Computed values

C6H7FO3 (space group P1), at 1 GPa
functional: PBEsol+D3
calculated band gap: 4.93 eV

Sn₂GePb (space group I4̄2d, no. 122)
functional: DFT (PBEsol)
density of states within about 0.2 eV of the Fermi level: 0.109 states/eV per atom

AlBaGeH (space group P3m1, no. 156), +1% [0001] uniaxial strain
functional: DFT (PBEsol)
remark: without LO-TO splitting
top optical phonon: 1243 cm-1
lab value: unstrained AlBaGeH (P3m1): highest zone-centre phonon = 1250 cm⁻¹ (powder, infrared and inelastic neutron scattering)

AlZnAg₂Te₄ (space group Aem2, no. 39)
functional: HSE06 hybrid DFT
remark: doubtful: it includes the strain energy of another functional's geometry
energy of formation: -0.36 eV/atom

CoMo₅Ta₂ (space group Pmmm, no. 47)
functional: r2SCAN meta-GGA
energy of formation: -0.07 eV/atom

Pt₉MnSc₂ (space group P4/mmm, no. 123)
functional: DFT (PBEsol)
volume: 15.1 Å³/atom

Pb₂InYO₇ (space group Imma, no. 74)
functional: HSEsol
calculated band gap: 1.39 eV

PtMn₃ (space group Pm3̄m, no. 221)
functional: DFT-LDA
remark: not the ground state; doubtful
volume: 11.3 Å³/atom

MnIn₃Cd₂S₈ (space group R3̄m, no. 166), keeping the Mg₂In₃MnS₈ lattice
functional: DFT (PBEsol)
density of states within about 0.4 eV of the Fermi level: 0.221 states/eV per atom
spin polarisation near the Fermi level: 24.89 %
largest spin moment on one atom: 3.511 μB

BiSb₃SeTe₅, 2D form, in-plane uniaxial ε = +2%, ⊥ shortest lattice translation
functional: DFT-LDA
remark: doubtful
ionization energy: 5.33 eV

HfSn2S2Se4 (space group Cm), +2.4% uniaxial strain along [010]
functional: PET-OMat-S+D3(BJ) (machine-learned potential)
volume: 24.7 Å³/atom

NiPdRb₂H₆ (space group P3̄m1, no. 164), keeping the K₂PdNiH₆ lattice
functional: r2SCAN meta-GGA
elastic constant C33: 175.9 GPa
elastic constant C44: 8.04 GPa
Poisson's ratio (Hill average): 0.325
longitudinal speed of sound in a polycrystal: 3.870 km/s
transverse speed of sound in a polycrystal: 1.971 km/s
elastic Debye temperature: 275.6 K

NiPd₂Cu₂Co₃ (space group P4̄m2, no. 115)
functional: DFT (PBEsol)
energy of formation: 0.10 eV/atom

Sc₂LuLa₃O₉ (space group P3m1, no. 156), (0001) biaxial strain, ε = -1%
functional: DFT (PBEsol)
energy relative to the unstrained cell: 2.229 meV/atom
mean in-plane stress, positive in tension: -2.594 GPa

Sc₆TeO₁₂ (space group R3̄, no. 148), at 8 GPa
functional: HSE06 hybrid DFT
calculated band gap: 5.77 eV

ordered HfPtS₁.₅Se₂.₅ (space group P3m1, no. 156)
functional: GLLB-SC
mean electron mass: 0.59 m_e

beta-stannous selenide
functional: rVV10
volume: 28.2 Å³/atom
lab value: SnSe (Fm-3m): volume = 27.27 Å³/atom (diffraction)

CuInCl4 (space group C2/m)
functional: rev-vdW-DF2
mean electron mass: 0.52 m_e

Fe₂Ni₃Co (space group P3m1, no. 156)
functional: MACE-MPA-0 (machine-learned potential)
lowest optical phonon at the zone centre (negative if imaginary): 67.57 cm⁻¹

HgCsNO₃Cl₂ (space group P6₃/mmc, no. 194), (101̄0) biaxial strain, ε = -0.5%
functional: HSE12s
calculated band gap: 5.27 eV
lab value: unstrained HgCsNO3Cl2 (P63/mmc): band gap = 3.1 eV

ZrAu₂K₂Te₄ (space group C2, no. 5)
functional: r2SCAN meta-GGA
energy of formation: -0.77 eV/atom

IrNi3Co6Al2 (space group P3m1)
functional: DFT (PBEsol)
calculated band gap: 0.00 eV

Co₃Ir₃W₂ (space group Pm, no. 6)
functional: DFT (PBEsol)
net moment: 0.12 μB/atom

Te₂SeSO₈ (space group Cm, no. 8), under uniaxial strain of -2.4% in the [100] direction, other dimensions fixed
functional: HSE06 hybrid DFT
calculated smallest direct gap: 4.449 eV
energy relative to the unstrained cell: 2.850 meV/atom
uniaxial stress, positive in tension: -2.082 GPa

TaGe2 (space group I4/mmm)
functional: PET-OMat-S (machine-learned potential)
bulk modulus: 139 GPa

ordered Sn₀.₅Ge₀.₅Se (space group Fd3̄m, no. 227)
functional: mBJ
calculated band gap: 0.00 eV

InTlPt₄Hf₄Sb₂ (space group I4̄, no. 82)
functional: r2SCAN meta-GGA
energy of formation: -0.98 eV/atom

TaSrBr₇ (space group P2₁/m, no. 11)
functional: r²SCAN0
remark: doubtful: the cells may differ in a second way, such as a distortion that only some of them made, so their differences needn't come from the stated change
calculated smallest direct gap: 3.102 eV

SnPb₄S₅ (space group R3̄m, no. 166), shear strain of +6.75% between the [112̄0] and [11̄00] directions
functional: HSE06 hybrid DFT
calculated band gap: 0.19 eV
lab value: unstrained Pb0.8Sn0.2S (alloy, Pnma): band gap = 1.22 eV (295 K, diffuse reflectance)

CoPu₂ (space group P6̄2m, no. 189)
functional: r2SCAN meta-GGA
remark: doubtful: it relaxed to a cell whose proportions differ from the given one's by over 8%
net moment: 3.52 μB/atom

Sr3Mo2Se7 (space group I4/mmm)
functional: GAM
volume: 28.1 Å³/atom

B₅PAs₃Sb (space group R3m, no. 160)
functional: DFT (PBEsol)
mean electron mass: 0.32 m_e